First-principles data

TaNbW2 [F-43m], at 3 GPa by DFT (PBE) => lowest optical phonon at the zone centre (negative if imaginary) 162.5 cm⁻¹
SrCuNiF6 [P-31c, #163] by DFT (r2SCAN) => largest spin moment on one atom 1.750 μB
Mn6CuZnN2 [P4/mmm, #123] by SevenNet-0 (machine-learned potential) => shear modulus (Hill average) 50.46 GPa, Young's modulus (Hill average) 132.2 GPa, elastic constant C11 196.6 GPa, elastic constant C12 74.54 GPa, elastic constant C13 71.51 GPa, elastic constant C33 214.1 GPa
CdPbSe2 [P4mm], at 2 GPa by rev-vdW-DF2 => density of states within about 0.2 eV of the Fermi level 0.202 states/eV per atom, mean Fermi velocity 4.104 10⁵ m/s
TiTaSi [Pnma, #62], same cell size and shape as HfTaSi by PW91 => calculated band gap 0.00 eV
VCuI2F [P2/m, #10] by LAK => magnetic moment 0.60 μB/atom
Mg2AsI [P3m1, #156] by DFT (PBEsol) => volume 26.4 Å³/atom
Ru [Fm-3m, #225] by r2SCAN+rVV10 => bulk modulus 342 GPa [measured: Ru (P63/mmc): bulk modulus = 321 GPa]
MnFe2 [C2/m, #12], uniaxially strained by +1.2% along [001] by DFT (PBEsol) => lattice constant a 7.775 Å, lattice constant b 3.433 Å, lattice constant c 2.491 Å, density 8.726 g/cm³, mean distance to the nearest neighbour 2.428 Å, shortest distance from Mn to its first shell of neighbours 2.456 Å
SnZnO2 [R3m, #160] by DFT (PBE) => calculated smallest direct gap 0.785 eV
Mg3Zn3Al4N8 [C2, #5], uniaxially strained by -1.5% along [010] by DFT (PBEsol) => volume 11.2 Å³/atom
ordered In0.25Al0.75As [P-43m, #215], uniaxially strained by +0.75% along [001] by DFT (PBE) => electron effective mass 0.08 m_e